First-principles data

Au2 Cd1 Pr1 (Fm-3m), +2.25% biaxial strain parallel to (001), zero out-of-plane strain | r2SCAN (remark: not the ground state) | calculated electronic band gap: 0.00 eV
Al1 B3 N2 P2 (P3m1) | GFN1-xTB (tight binding) | bulk modulus: 173 GPa
Fe4Co (Fmmm), +3% uniaxial strain along [100] | MEAM (force field) | ΔE vs. the undeformed cell: 3.318 meV atom⁻¹ | stress along the uniaxial loading direction (positive for tension): 2.900 GPa
Nb4CN3 (P3m1) | PBE | mean atomic volume: 13.4 Å^3/atom
Ag1 Au1 Ba2 P2 (P-6m2) | PET-OMat-S (machine-learned potential) | single-crystal elastic constant C44: 27.19 GPa
YHF (F-43m), at 12 GPa | PW91+U | mean atomic volume: 11.9 Å^3/atom
Al1 Ba3 O9 V2 (Cm) | r2SCAN | maximum spin magnetic moment on a single atom: 0.940 μB
rh-indium(III) oxide, +2% biaxial strain parallel to (0001), zero out-of-plane strain | HSE06@PBE | calculated smallest valence-to-conduction band gap at the same k-point: 2.143 eV; vs experiment: unstrained In2O3 (Ia-3): band gap 2.6 eV
TaNbN2 (Pmm2), at 1.5 GPa | PBEsol | near-Fermi-level density of states (DOS, window half-width ≈ 0.2 eV): 0.067 states/eV per atom
Al4 As5 Ga4 P3 (Pm) | MACE-MPA-0 (machine-learned potential) | mean atomic volume: 22.6 Å^3/atom
rhodium metal (Fm-3m) | PBEsol | near-Fermi-level density of states (DOS, window half-width ≈ 0.2 eV): 1.258 states/eV per atom | mean magnitude of the group velocity on the Fermi surface: 6.258 10⁵ m/s | Hill shear modulus: 174.5 GPa | modulus of elasticity (Hill average): 438.0 GPa | single-crystal elastic constant C11: 472.1 GPa | single-crystal elastic constant C12: 210.9 GPa; vs experiment: shear modulus 153 GPa, Young's modulus 378.93 GPa (A1), C11 413 GPa (single crystal), C12 194 GPa (fcc, 300 K)
TiNi4Al (F-43m), -1.6% biaxial strain in the (001) plane | r2SCAN | calculated density: 7.280 g/cm3 | average nearest-neighbor distance ⟨dNN⟩: 2.424 Å | shortest bond length from Ni to its first coordination sphere: 2.287 Å | maximum first-shell bond length around nickel: 2.336 Å | out-of-plane strain ε⊥ for the (001) orientation: 1.783 %
SrB6 (Pm-3m) | PBE | Hill shear modulus: 110.6 GPa | modulus of elasticity (Hill average): 265.4 GPa | single-crystal elastic constant C11: 413.7 GPa | single-crystal elastic constant C12: 14.22 GPa | single-crystal elastic constant C44: 72.77 GPa | ν (Hill average): 0.200
Mo7 Ta1 (P2/m) | PBEsol+SOC | near-Fermi-level density of states (DOS, window half-width ≈ 0.2 eV): 0.562 states/eV per atom
1T-HfS2 (P-3m1), +2% uniaxial strain along [1-100], other dimensions held | PBE+D3(BJ) | calculated electronic band gap: 0.90 eV; vs experiment: unstrained HfS2 (P-3m1): band gap 1.96 eV
zinc silicon nitride (R-3m) | PBEsol | CBM effective mass: 0.43 m0
titania-II (Pbcn), under uniaxial strain of +0.5% in the [001] direction | PBEsol | maximum first-shell bond length around titanium: 2.083 Å | average strain perpendicular to the loading direction: -0.163 %
Fe3Co2Ni (P-3m1) | MACE-MPA-0 (machine-learned potential) | mean atomic volume: 11.7 Å^3/atom
WTiO4 (Cmmm), +0.75% biaxial strain in the (001) plane | PBEsol | mean atomic volume: 10.8 Å^3/atom
hafnium tetrachloride (P2/c) | MACE-MPA-0+D3(BJ) (machine-learned potential) | mean atomic volume: 27.8 Å^3/atom; vs experiment: volume 27.35 Å³/atom (diffraction)
Ge1 Hf2 O8 Zr1 (Amm2) | PET-OMat-S (machine-learned potential) | mean atomic volume: 11.3 Å^3/atom
Ga1 N7 Sc6 (R-3m) | optB86b-vdW (remark: doubtful: the gap is so narrow that the bands may be inverted) | hole effective mass mh* harmonically averaged over directions: 0.588 m0
As1 In3 Sb2 (I-4m2), (001) plane strained biaxially by +2.25% | PBEsol | cell parameter a: 4.621 Å | length of lattice vector c: 18.57 Å | calculated density: 5.551 g/cm3 | average nearest-neighbor distance ⟨dNN⟩: 2.763 Å | shortest bond length from As to its first coordination sphere: 2.705 Å | maximum first-shell bond length around arsenic: 2.705 Å
CaSc2Sn2 (P4mm) | PET-OMAD-S (machine-learned potential) | single-crystal elastic constant C44: 5.41 GPa